According to PBEsol, the (100) facet of Pt2GeSi (space group Pmn2_1) (7.3 Å thick film) has a work function of 4.87 eV. According to PBE, a film, in (0001) orientation, of Ag (approximately 12 Å thick) has a work function of 4.51 eV. According to SCAN, a film, in (110) orientation, of WGeSi (approximately 9 Å thick) has a work function of 4.48 eV. In experiments on the (111) surface of Al (Fm-3m), the work function is 4.25 eV (fcc, (111) face). According to r2SCAN, the (111) facet of Al (space group Fm-3m) (9.2 Å thick film) has a work function of 4.09 eV. According to PBE+D3(BJ), a sheet of PtSeTe (space group P3m1) (3 layers) (remark: doubtful) has a work function of 4.14 eV. According to PBE, the (010) facet of palladium nickel silicide (PdNiSi2) (space group Pmc2_1) (17.5 Å thick film) has a work function of 4.29 eV. As measured, NiSi (Pnma) has a work function of 4.84 eV. According to LDA, the (001) surface of B20 NiSi (space group P213) (4.5 Å film) has a work function of 4.85 eV. According to PBEsol, the (100) facet of barium copper arsenide (BaCu2As2) (space group I4/mmm) (8.4 Å thick film) has a work function of 4.16 eV. According to r2SCAN, the (001) facet of intermetallic Ru2Rh (space group C2/c) (6.4 Å thick film) has a work function of 5.10 eV. According to PBE, the (10-10) facet of Ti2NbCN2 (space group P-3m1) (5.3 Å thick film) has a work function of 3.93 eV. According to optB88-vdW, the (100) facet of intermetallic Co2Al5 (space group C2/m) (8.4 Å thick film) has a work function of 4.52 eV. In experiments on TaS2 (P-3m1), the work function is 5.2 eV. At the r2SCAN+D3(BJ) level, a sheet of 1T-TaS2 (space group P-3m1) (1 layer) shows a work function of 5.11 eV. At the LDA level, the (010) surface of PtPdSi2 (space group Pmn21) (5.5 Å film) shows a work function of 5.25 eV. At the PBE level, the (11-20) facet of intermetallic AuCuSnBi (space group P3m1) (6.7 Å thick film) shows a work function of 4.43 eV. At the PBEsol level, the (001) facet of magnesium zinc oxide (MgZn2O3) (space group Immm) (4.5 Å thick film) shows a work function of 5.64 eV. According to PBE, the (010) facet of cobalt copper silicide (CoCuSi2) (space group Pmn2_1) (15.6 Å thick film) has a work function of 4.71 eV.